Computed values

Compound; Space group; System; Functional; Result; experiment
K6Si2O7; P21/c; -; DFT-r2SCAN; mean atomic volume 16.9 A^3/atom; volume = 17.05 Å³/atom (diffraction)
Pt5S4; P21/c; -; DFT-r2SCAN; bulk modulus B_0 164 GPa; -
LaGaTe2; R-3m; neutral V_{Ga} center, gallium-rich environment; DFT-r2SCAN; formation energy -0.04 eV; -
MgNiIn; Fddd; (010) facet, nonmagnetic calculation; DFT-PBEsol; surface formation energy 1.26 J m⁻²; -
Ca2ScSbO6; P21/c; -; r2SCAN+rVV10; "modulus of elasticity in shear 96 GPa; Young's modulus (Y) 242 GPa"; -
FeSi23O48; C2; -; DFT-r2SCAN; calculated VBM–CBM gap 1.06 eV; -
NiHfF6; Fm-3m; -; DFT-HSE06; mean atomic volume 16.1 A^3/atom; -
rutile GeO2; P42/mnm; -; DFT-HSE06; net spin moment 0.00 μB/atom; -
Ca4HfN4; P-1; neutral V_{Ca} center, calcium-rich environment; DFT-r2SCAN; formation energy 5.50 eV; -
Bi2Si3O9; P63/m; (0001) facet; DFT-r2SCAN; surface formation energy 0.47 J m⁻²; -
CoPd; P4/mmm; (101) facet; DFT-r2SCAN; surface formation energy 1.66 J m⁻²; -
ordered AgIn0.5Al0.5Se0.5S1.5; P1; -; DFT-r2SCAN; mean atomic volume 23.6 A^3/atom; -